## B2 HfRu
DFT-LDA results
remark: without LO-TO splitting
highest optical phonon frequency at Γ: 173 cm^-1

## NbW2Ga6 (C222)
GGA-PBEsol results
calculated VBM–CBM gap: 0.0 eV

## GeSi2N4 (P2_1/m), -3.6% isotropic strain within the (001) plane
GGA-PBEsol results
length of lattice vector a: 7.486 angstrom
b-axis length: 2.869 angstrom
cell length c: 7.911 angstrom
volumetric mass density: 4.100 g/cm³
mean nearest-neighbour distance: 1.733 angstrom
shortest Si nearest-neighbour distance: 1.716 angstrom

## BiGaSeTe2 (R3m)
PBE+D3(BJ) results
softest optical mode frequency at q = 0 (negative if unstable): 28.26 cm^-1

## Nb2CN (Cmmm), P4/mmm order
PET-OMAD-S (machine-learned potential) results
atomic volume: 11 Å³ per atom

## Ti5CN4 (I4/m), biaxially strained by +1.6% in the (001) plane, cell otherwise fixed
GGA-PBEsol results
average DOS within approximately ±0.2 eV of the Fermi level: 0.392 states/eV per atom
E_strain: 10.13 meV per atom
⟨σ∥⟩ (tension positive): 10.58 GPa

## PbZrO3 (P4mm)
r²SCAN results
atomic volume: 15 Å³ per atom
measured: PbZrO3 (Pbam): volume 14.27 Å³/atom (100 K, diffraction)

## Ni3Cu3Si2 (Pmm2)
PET-OMat-S (machine-learned potential) results
atomic volume: 11 Å³ per atom